{"compound": "NbTi3Si4", "space_group": "No. 47", "system": "(100) plane strained biaxially by +0.75%", "method": "PBE", "longest distance from Si to its first shell of neighbours [Å]": 2.951, "strain normal to the (100) plane [%]": -0.665}
{"compound": "AlNbO4", "space_group": "P-4m2", "method": "vdW-DF2", "remark": "doubtful", "electron effective mass [m_e]": 0.72}
{"compound": "ordered Hf0.25Zr0.75O2", "space_group": "No. 115", "system": "(001) plane strained biaxially by +1.5%", "method": "PBE", "electron effective mass [m_e]": 0.86}
{"compound": "Ag2PtZn", "space_group": "No. 123", "method": "PBEsol", "remark": "doubtful", "mean Fermi velocity [10⁵ m/s]": 7.876}
{"compound": "rorisite (CaFCl)", "space_group": "No. 129", "experiment": "volume = 17.23 Å³/atom (diffraction)", "method": "PBE", "volume [Å³/atom]": 17.7}
{"compound": "Ru2IrNi", "space_group": "No. 25", "method": "AM05", "remark": "doubtful: it includes the strain energy of another functional's geometry", "formation energy [eV/atom]": 0.05}
{"compound": "TaNbTe5", "space_group": "No. 6", "method": "PBE", "density of states within about 0.2 eV of the Fermi level [states/eV per atom]": 0.722}
{"compound": "TaMo3S8", "space_group": "P-6m2", "method": "GFN1-xTB (tight binding)", "remark": "doubtful: it relaxed to a cell whose proportions differ from the given one's by over 8%", "volume [Å³/atom]": 17.6}
{"compound": "CrGaBr6", "system": "sheet", "method": "PBEsol", "mean distance to the nearest neighbour [Å]": 2.488, "height between the outermost atoms [Å]": 2.883, "lattice constant a [Å]": 6.370, "mean distance from the Ga site to its 6 nearest neighbours [Å]": 2.539}
{"compound": "MnFeCo2Pt2Ni2", "space_group": "P4/mmm", "method": "AM05", "density of states within about 0.4 eV of the Fermi level [states/eV per atom]": 1.011, "spin polarisation near the Fermi level [%]": -21.32, "largest spin moment on one atom [μB]": 3.288}
{"compound": "β-tin(II) sulfide", "system": "under uniaxial strain of -1.2% in the [001] direction", "method": "LDA", "energy relative to the unstrained cell [meV/atom]": 0.761, "uniaxial stress, positive in tension [GPa]": -0.855}
{"compound": "Al2NP", "space_group": "No. 156", "method": "HSE06+D3(BJ)", "calculated band gap [eV]": 0.23}